Computed values

PBE predicts that TiO2 (P42/mnm) (on the lattice of SnO2) (remark: doubtful) has an elastic constant C44 of 75.46 GPa, a Poisson's ratio (Hill average) of 0.161, a longitudinal speed of sound in a polycrystal of 6.808 km/s, a transverse speed of sound in a polycrystal of 4.329 km/s and an elastic Debye temperature of 609.2 K. Experimentally, unstrained TiO2 (phase not stated) has a Debye temperature of 760 K (calorimetric, low-temperature limit). Experimentally, unstrained TiO2 (rutile, P42/mnm) has a Poisson's ratio of 0.28, a longitudinal speed of sound of 9.27 km/s (polycrystal) and a transverse speed of sound of 5.04 km/s (isotropic polycrystalline average).
PBEsol predicts that a 2D form of SnSSe (remark: without LO-TO splitting) has a top optical phonon of 327 cm-1.
PBE predicts that Li2TiWO6 (Pmm2) has a volume of 12.1 Å³/atom.
PET-OMAD-S (machine-learned potential) gives a sheet of V2O5 (-0.75% biaxial strain in its plane) an energy relative to the unstrained cell of 0.960 meV/atom and a mean in-plane stress, positive in tension of -1.274 N/m.
HSE06+D3(BJ)-ATM predicts that ordered W₀.₅Mo₀.₅Se₂ (#59) (+0.5% uniaxial strain along [010]) has a calculated smallest direct gap of 1.605 eV. When unstrained W0.5Mo0.5Se2 (alloy, P63/mmc) is measured, the smallest direct gap is 1.6 eV (80 K, reflectance).
vdW-DF2 gives a 2D form of ZrReSe₄ a calculated band gap of 0.00 eV.
PET-OMAD-S (machine-learned potential) gives Cu2As2S3TeSe2 (Cm) an energy of formation of 0.01 eV/atom.
LAK predicts that Ga₆P₄SbAs (#6) (remark: doubtful) has a mean electron mass of 0.21 m_e.